Simulation summary

Crystal & Symmetry & System & Functional & Volume [Å³/atom] & lab value \\
\hline
monoclinic MgLiCsTe2 & C2/m & - & HSE06 & 35.1 & - \\
YZn & Cmcm & - & PET-OMat-S (machine-learned potential) & 23.5 & YZn (Pm-3m): volume = 22.56 Å³/atom (diffraction) \\
monoclinic Zn5CdSTe5 & Cm & - & r2SCAN & 28.0 & - \\
BaAlIn2Ge & Imm2 & - & PBEsol & 26.0 & - \\
tetragonal AgRhMg4 & P4/mmm & at 1.5 gigapascals & r2SCAN & 17.6 & - \\
rhombohedral Zn3Mg2S3Se2 & R3m & - & r2SCAN & 22.1 & - \\
hexagonal AlNbTi & P63/mmc & - & rev-vdW-DF2 & 16.7 & - \\
tetragonal Ag4Si & I-42m & - & PBEsol & 17.4 & - \\
L12 yttrium trialuminide & Pm-3m & - & SCAN & 19.0 & - \\
trigonal Al2NP & P3m1 & at 7.5 gigapascals & PET-OMat-S (machine-learned potential) & 14.3 & - \\
monoclinic Al2Fe2La2C & C2/m & -0.8% (001) biaxial strain & SevenNet-l3i5 (machine-learned potential) & 18.4 & - \\
MoVW2 & F-43m & - & PET-OMAD-S (machine-learned potential) & 14.9 & - \\
cubic Cs2RbP & Fm-3m & - & MACE-MPA-0 (machine-learned potential) & 39.9 & - \\
orthorhombic AlIn3P4 & Pmm2 & - & SCAN+rVV10 & 24.0 & - \\
hexagonal Ru3Ir & P63/mmc & - & AM05 & 13.3 & - \\
orthorhombic Fe5Ti & Cmmm & - & PET-OMat-S (machine-learned potential) & 12.0 & - \\